| Compound | Space group | System | Method | Remark | Result | experiment |
|---|---|---|---|---|---|---|
| VWB2 | Amm2, orthorhombic | at 10 GPa | DFT-r2SCAN | - | lowest zone-center optical phonon frequency (negative if imaginary) 240.9 1/cm | - |
| Ba4SSe3 | Cmmm, orthorhombic | - | DFT-PBEsol | without LO-TO splitting | highest phonon wavenumber at q = 0 (without LO–TO splitting) 173 1/cm | - |
| scheelite lanthanum niobate | - | +0.8% biaxial strain in the (001) plane | DFT-HSE06 | - | cell volume per atom 14.2 Å³ per atom | unstrained LaNbO4 (C2/c): volume 13.85 Å³/atom (diffraction) |
| NbIrCo | P63/mmc, hexagonal | +2.4% uniaxial strain along [11-20] | DFT (LDA) | - | cell volume per atom 13.5 Å³ per atom | - |
| KZn2BO3Cl2 | R32, rhombohedral | +0.75% biaxial strain in the (0001) plane | DFT-PBEsol | without LO-TO splitting | highest phonon wavenumber at q = 0 (without LO–TO splitting) 1244 1/cm | - |
| Pb4SnS3Se2 | Imm2 | - | DFT-PBEsol | - | lowest zone-center optical phonon frequency (negative if imaginary) -82.80 1/cm | - |
| Y2OH4 | R-3m, rhombohedral | - | r²SCAN+D3(BJ) | - | hole effective mass (harmonic mean over directions) 0.132 mₑ | - |
| ScHfNO2 | I212121, orthorhombic | - | DFT-PBEsol | - | bulk modulus K 205 GPa | - |
| FeB (iron monoboride) | P-6m2, hexagonal | - | DFT (LDA) | - | cell volume per atom 7.8 Å³ per atom | FeB (Pnma): volume 8.23 Å³/atom (300 K, diffraction) |
| HgZn5S3Se3 | P3m1 | - | BEEF-vdW | - | formation energy from the elements -0.64 eV/atom | - |
| Sn2PtS6 | P-3m1, trigonal | - | rev-vdW-DF2 | - | hole effective mass (harmonic mean over directions) 1.264 mₑ; modulus of rigidity (Hill average) 26.67 GPa; VRH-averaged elastic modulus E 66.15 GPa; second-order elastic constant C11 148.3 GPa; second-order elastic constant C12 41.11 GPa | - |
| Ga5BP6 | Pmm2, orthorhombic | - | PET-OMAD-S+D3(BJ) (machine-learned potential) | - | Debye temperature (elastic) 444.5 K | - |
| ZnGeAs2 | P-4m2 | - | DFT (LDA) | doubtful: it includes the strain energy of another functional's geometry | E − E(I-42d) 22.56 meV atom⁻¹ | - |
| BaMgOPo | P63mc, hexagonal | - | r²SCAN+D4 | - | cell volume per atom 28.3 Å³ per atom | - |
| Ni2Ta4S11O | Cm, monoclinic | - | r²SCAN+rVV10 | - | density of states N(E) averaged over approximately E_F ± 0.4 eV 0.409 states/eV per atom | - |
| LiBa4CuC2O10 | I-42m | - | BLYP+D3 | - | computed min. direct gap 1.590 eV | - |
| In3BP4 | R3m | - | GFN1-xTB (tight binding) | without LO-TO splitting | highest phonon wavenumber at q = 0 (without LO–TO splitting) 644 1/cm | - |
| HOF | P212121, orthorhombic | at 1 GPa | HSE06+D3 | without LO-TO splitting | highest phonon wavenumber at q = 0 (without LO–TO splitting) 3449 1/cm | - |
| MgZn2Te3 | Cmc21, orthorhombic | - | DFT-PBEsol | - | cell volume per atom 29.7 Å³ per atom | - |
| ScTi2PtN | I4/mcm | - | DFT (LDA) | doubtful: the average over energy may be far from the value at the Fermi level itself, and can even change the other way | density of states N(E) averaged over approximately E_F ± 0.2 eV 0.464 states/eV per atom | - |
| ZnTlAlSe3Te | P1 | - | DFT-r2SCAN | - | computed min. direct gap 0.900 eV | - |
| ScNiMg | P-62m, hexagonal | - | DFT-PBEsol | - | electron-phonon resistivity at 300 K 83.0 μΩ·cm | - |
| delta′-niobium mononitride | - | at 5 GPa | DFT-r2SCAN | - | computed band gap E_g 0.00 eV | NbN (Fm-3m) at ambient pressure: band gap 0 eV (a metal, no gap) |
| In3AlPAs3 | R3m | +3% uniaxial strain along [1-100], other dimensions held | DFT-HSE06 | - | average nearest-neighbor distance 2.558 angstrom; shortest center-to-vertex distance in the In coordination polyhedron 2.567 angstrom; longest center-to-vertex distance in the In coordination polyhedron 2.667 angstrom | - |